DFT results

compound; space group; system; method; remark; highest zone-center phonon frequency [cm-1]; lab value
Sc2MnSiN4; P-6m2; -; PET-OMat-S (machine-learned potential); without LO-TO splitting; 661; -
HgZnSe2; P3m1; -; WC; without LO-TO splitting; 209; -
LuYAl2O6; R32; -; MACE-MPA-0 (machine-learned potential); without LO-TO splitting; 754; -
TiPtSi; Pnma; -1.5% biaxial strain in the (001) plane; DFT-PBEsol; without LO-TO splitting; 459; -
hcp yttrium; -; +2.4% biaxial strain in the (0001) plane, other dimensions held; PET-OMat-S (machine-learned potential); without LO-TO splitting; 145; -
TaSb2BiO10; Amm2; -; PET-OMat-S (machine-learned potential); without LO-TO splitting; 898; -
SnCdSSe; R3m; on the lattice of SnGeSSe; DFT-PBEsol; without LO-TO splitting; 195; -
Fe2CoNi; P3m1; -; MACE-MPA-0 (machine-learned potential); without LO-TO splitting; 231; -
C (carbon); Fd-3m; -; PBE+SOC; without LO-TO splitting; 1316; highest zone-centre phonon 1332 cm⁻¹ (diamond, single crystal, T2g, Raman)
LuGaPAs; Pmm2; -0.8% biaxial strain in the (010) plane; DFT-PBEsol; without LO-TO splitting; 315; -
Ba2ZrTiO6; P4/mmm; on the lattice of Sr2ZrTiO6; SevenNet-0 (machine-learned potential); without LO-TO splitting; 786; -
AlBNSb; P-6m2; -; PBE+D3(BJ); without LO-TO splitting; 938; -
HfSiO4 (hafnium silicate); I-4m2; -; DFT (LDA); without LO-TO splitting; 822; HfSiO4 (I41/amd): highest zone-centre phonon 1018 cm⁻¹ (Raman spectroscopy)
ZrCo3P2; P6/mmm; -; PET-OMat-S (machine-learned potential); without LO-TO splitting; 410; -
Mo5Cr2; Fmmm; -; MACE-MPA-0 (machine-learned potential); without LO-TO splitting; 266; -
ZrW3S8; Pmm2; -; GFN1-xTB (tight binding); "doubtful: it relaxed to a cell whose proportions differ from the given one's by over 8%; without LO-TO splitting"; 421; -